Calculated properties

[revPBE+D3] In2GaAl3N6 (space group Cm), neutral Al vacancy (site 2 of 3), 36-atom cell: M_tot per cell = 3 Bohr magnetons, max. atomic spin moment ms = 0.227 Bohr magnetons
[rev-vdW-DF2] CrNbSe4 (space group P2/m), nanosheet, 2 layers: vacuum work function = 5.36 eV
[DFT (PBEsol)] AlGa3As4 (space group Pm-3m), Sn substituting for Al, 1 in 4: a = 5.324 angstrom, average nearest-neighbor distance at the 6-coordinate dopant site = 2.783 angstrom, ΔV_atom/V_atom = 1.943 %
[MACE-MPA-0 (machine-learned potential)] IrPtCo2Ni4Si8 (space group Cm): E_form = -0.56 eV/atom
[r2SCAN meta-GGA] ZrV2 (space group I4_1/amd), under +2.4% of biaxial strain in the (001) plane: DOS near EF (about ±0.4 eV) = 1.892 states/eV per atom
[DFT (PBEsol)] MnGa, (101)-oriented slab, about 9 Å thick ({111} on the underlying cubic axes), with Al for the outermost Ga: DOS near EF (about ±0.2 eV) = 0.754 states/eV per atom, spin polarization near the Fermi level = -33.94 %, max. atomic spin moment ms = 2.970 Bohr magnetons
[DFT (PBEsol)] Mg2CdZnSO3 (space group Pm) (remark: doubtful): ε∞ (isotropic average) = 4.614, n_avg (long-wavelength limit, mean over directions) = 2.148
[MACE-MPA-0 (machine-learned potential)] CoPdNi (space group P3m1): C44 = 82.43 GPa, VRH Poisson's ratio = 0.299, speed of sound (longitudinal, polycrystalline) = 5.581 km s⁻¹, transverse acoustic velocity vT in polycrystalline form = 2.990 km s⁻¹, θD^el = 426.5 K
[HSE06@PBE] wurtzite CdS (space group P63mc), (10-10) surface, 3.6 Å film: ionisation energy = 6.44 eV; vs measured: CdS (P63mc): ionisation energy 7.21 eV
[r2SCAN+D3(BJ)-ATM] YScTa2O8 (space group P2) (remark: doubtful): effective mass of electrons = 1.79 m_e
[HSE06 hybrid DFT] WMo3Se8 (space group P-6m2): theoretical largest gap near EF = 1.377 eV, theoretical energy gap between occupied and unoccupied states = 1.377 eV
[HSE06@PBE] Bi2S3 (space group R-3m), nanosheet, 2 layers: theoretical smallest direct gap = 1.422 eV; vs measured: Bi2S3 (Pnma): smallest direct gap 1.7 eV (electrodeposited film)
[DFT (PBEsol)] PbGe3 (space group P6_3mc), Sb dopant on a Pb site, 1 in 8: DOS near EF (about ±0.4 eV) = 0.219 states/eV per atom
[PW91] rocksalt PbSe (001) (space group Fm-3m), 15.3 Å film: electron affinity = 3.84 eV; vs measured: PbSe (Fm-3m): electron affinity 4.2 eV
[MACE-MPA-0 (machine-learned potential)] SrCa2PbO (space group P4/mmm): Voigt–Reuss–Hill shear modulus = 36.57 GPa, Hill-averaged Young's modulus = 88.19 GPa, maximum phonon frequency at Γ (simulation cell) = 260.8 cm-1, VRH Poisson's ratio = 0.206, speed of sound (longitudinal, polycrystalline) = 4.369 km s⁻¹, transverse acoustic velocity vT in polycrystalline form = 2.659 km s⁻¹
[DFT (PBE)] Al4C3 (space group C2/m), Ge dopant on an Al site (site 1 of 2), under +1.2% of biaxial strain in the (11-20) plane, 1 in 16: a = 5.879 angstrom, lattice constant b = 3.342 angstrom, length of lattice vector c = 8.698 angstrom, average nearest-neighbor distance at the 4-coordinate dopant site = 2.031 angstrom, ΔV_atom/V_atom = -0.024 %
[DFT (PBE)] Sr2TiSnO6 (space group I4/m) (remark: doubtful: it includes the strain energy of another functional's geometry): E_form = -2.60 eV/atom
[r2SCAN meta-GGA] TaNbP2 (space group Imm2) (remark: doubtful: it includes the strain energy of another functional's geometry): E_form = -1.07 eV/atom
[DFT-LDA] Fe3Co2Ni (space group P4/mmm), neutral Co vacancy, 24-atom cell: average outward displacement of the defect's nearest neighbors = -0.055 angstrom, maximum host-atom displacement = 0.162 angstrom
[DFT (PBEsol)] Ge2BiSbTe5 (space group Cm), (010) surface, 9.3 Å film (remark: doubtful: it includes the strain energy of another functional's geometry): surface energy σ = 0.27 J m-2
[rSCAN] Ge3Si2C (space group P3m1), Al substituting for Ge (site 2 of 3), 16.7% Al: DOS near EF (about ±0.4 eV) = 0.138 states/eV per atom
[DFT (PBEsol)] Pb2ZrTiO6 (space group Pmm2), neutral Ti on the Pb site, 30-atom cell: average outward displacement of the defect's nearest neighbors = -0.081 angstrom, maximum host-atom displacement = 0.747 angstrom
[PBE+D3(BJ)] LaTe3 (space group Cmcm), nanosheet, 2 layers: vacuum work function = 4.96 eV; vs measured: LaTe3 (Cmcm): work function 4.7 eV (film, 20 nm, (010) face, Kelvin probe force microscopy immediately after exfoliation)
[r2SCAN+D3(BJ)] high quartz (SiO2): mean atomic volume = 13.6 Å³/atom; vs measured: volume 13.23 Å³/atom (diffraction)
[DFT-LDA] zincblende HgS, neutral S self-interstitial, 32-atom cell, Hg-rich (remark: doubtful: it includes the strain energy of another functional's geometry): E_f = 1.52 eV
[SCAN] TiSiN2O (space group Cc), neutral Si vacancy, 30-atom cell, from the pure elements (remark: doubtful: it includes the strain energy of another functional's geometry): E_f = 10.84 eV
[DFT (PBEsol)] wurtzite ZnSe (space group P63mc), (10-10) surface, 6.9 Å film: surface energy σ = 0.36 J m-2; vs measured: ZnSe (F-43m): surface energy 0.6 J/m² ((110) face, fracture energy, fracture experiments)
[DFT (PBE)] Hf5Zr2N7 (space group Immm): a = 3.215 angstrom, lattice constant b = 4.551 angstrom, length of lattice vector c = 22.58 angstrom
[DFT-LDA] GeBi2Te4 (space group R-3m): mean atomic volume = 31.0 Å³/atom; vs measured: volume 29.61 Å³/atom (diffraction)
[DFT (PBE)] InGaSb2 (space group P3m1), Sn dopant on an In site, 1 in 9: a = 4.555 angstrom, length of lattice vector c = 7.457 angstrom, average nearest-neighbor distance at the 4-coordinate dopant site = 2.880 angstrom, ΔV_atom/V_atom = 0.628 %
[PET-OMat-S+D3(BJ) (machine-learned potential)] Hf3S4Se2 (space group P-3m1), neutral Se on the S site (site 1 of 2), 36-atom cell, from the pure elements: E_f = 0.55 eV
[DFT (PBE)] CuAu-I-type NiMn (110), 12.3 Å film: vacuum work function = 4.55 eV